Simulation summary

We ran DFT-LDA on Bi2 Fe4 O9 in #55 and found that its spin moment of Fe is 2.91 μB and its spin moment of O is 0.11 μB. In the lab, it shows an ordered moment of 3.73 μB (single crystal, for Fe, 15 K, single-crystal neutron diffraction). When Al4 B14 Ba6 O33 in #2 is calculated with HSEsol, the calculated least direct gap is 6.27 eV. When marcasite-type ruthenium diantimonide is calculated with r2SCAN+rVV10, corrected for spin-orbit coupling, the calculated band gap is 0.2 eV. Experimentally, it has a band gap of 0.3 eV (powder, 300 K, thermal activation of conductivity). We ran BEEF-vdW on Ag2 Lu1 in #139 and found that its lattice constant a is 3.707 Å and its lattice constant c is 9.309 Å. In experiments on it, a = 3.628, c = 9.113 Å (MoSi2 type). We ran DFT-LDA on ScNi2 in Fd-3m and found that its net magnetic moment is 0.0 μB/atom. When Fe3Al2Si4 in Cmcm is calculated with rev-vdW-DF2, the volume is 12 Å³/atom. Experiment gives Fe3Al2Si4 (Cmcm) a volume of 12.81 Å³/atom (293 K, diffraction). We ran r2SCAN0 on cesium bismuth bromide in #164 and found that its calculated least direct gap is 4.14 eV. Experimentally, it has an optical gap of 2.6 eV (trigonal layered perovskite derivative, powder, UV-vis diffuse reflectance). We ran LC-ωPBE on B2 O10 Pb4 S1 in #14 (using the r²SCAN-relaxed structure) and found that its calculated band gap is 9.1 eV. Measurements on it find a band gap of 4.03 eV (monoclinic). We ran PET-OMat (a learned potential that was trained on PBE), at its own relaxed structure and not DFT's on cubic titanium carbide and found that its volume is 10 Å³/atom. When it is measured, the volume is 10.13 Å³/atom (diffraction). We ran optB88-vdW on alpha-lithium iridate in #12 (remark: without LO-TO splitting) and found that its highest zone-center phonon frequency is 586 cm-1. In the lab, it shows a highest zone-centre phonon of 640 cm⁻¹ (powder, micro-Raman). When demicheleite-(Br) (bismuth sulfobromide) in #62 (r2SCAN+rVV10 optimized structure) is calculated with G0W0@HSE06, the calculated band gap is 3.0 eV. Experiment gives BiSBr (Pnma) an optical gap of 1.96 eV (optical absorption). We ran LAK on Pb2NbO2(SeO3)2Cl in P21 and found that its calculated least direct gap is 2.85 eV. When Li2GeO3 in Cmc21 is calculated with r2SCAN0, the isotropic shear modulus is 47.6 GPa, the isotropic Young's modulus is 119 GPa, the isotropic Poisson's ratio is 0.249, the elastic constant C11 is 142 GPa, the elastic constant C12 is 48.1 GPa and the elastic constant C13 is 50.8 GPa. We ran SCAN on antifluorite diberyllium boride and found that its lattice constant a is 4.565 Å. Measurements on Be2B (Fm-3m) find a = 4.663 Å (anti-fluorite, 298 K). When Tl2S in R3 is calculated with LAK (remark: it relaxed far from the starting structure), the lattice constant a is 12.800 Å and the lattice constant c is 20.026 Å. In the lab, it shows a = 12.12, c = 18.175 Å (carlinite). We ran AM05 on Cl3 Cs1 In1 in #87 (remark: it relaxed far from the starting structure) and found that its lattice constant a is 17.385 Å and its lattice constant c is 11.131 Å. We ran MS2 on cesium tetrachlorocuprate in #62 and found that its lattice constant a is 9.861 Å, its lattice constant b is 7.673 Å and its lattice constant c is 12.406 Å. As measured, Cs2CuCl4 (Pnma) has a = 9.65, b = 7.48, c = 12.26 Å (orthorhombic, single crystal, 0.3 K, Pnma setting, diffraction, on the paper's own axes). When rock-salt cobalt(II) oxide in #225 is calculated with HSEsol, the static dielectric constant is 13. When it is measured, the static permittivity is 13 (rock salt, 298 K, independent of frequency). We ran an optimally tuned hybrid with spin-orbit coupling on orthorhombic lanthanum scandate in #62 (using the r²SCAN-relaxed structure) and found that its calculated least direct gap is 6.38 eV. In experiments on LaScO3 (Pnma), the band gap is 6.0 eV (onset of optical conductivity). We ran r2SCAN0 on potassium metaborate in #167 and found that its lattice constant a is 12.699 Å and its lattice constant c is 7.225 Å. In the lab, it shows a = 12.79, c = 7.33 Å. We ran HSE on perovskite barium zirconium sulfide (r2SCAN+rVV10 optimized structure) and found that its calculated band gap is 1.8 eV. Measurements on it find a band gap of 1.85 eV (distorted perovskite, ceramic, optical measurement). We ran r2SCANh on silver iodate in #29 and found that its calculated band gap is 3.7 eV. As measured, it has a band gap of 3.4 eV (approximate value). When cadmium silicon phosphide chalcopyrite is calculated with HSE, the lattice constant a is 5.688 Å and the lattice constant c is 10.486 Å. As measured, it has a = 5.678, c = 10.423 Å (tetragonal). We ran HSE on Ba2 In1 Te5 Y1 in #36 (r2SCAN+rVV10 optimized structure) and found that its calculated band gap is 1.4 eV. In experiments on it, the band gap is 1.36 eV (powder, diffuse reflectance).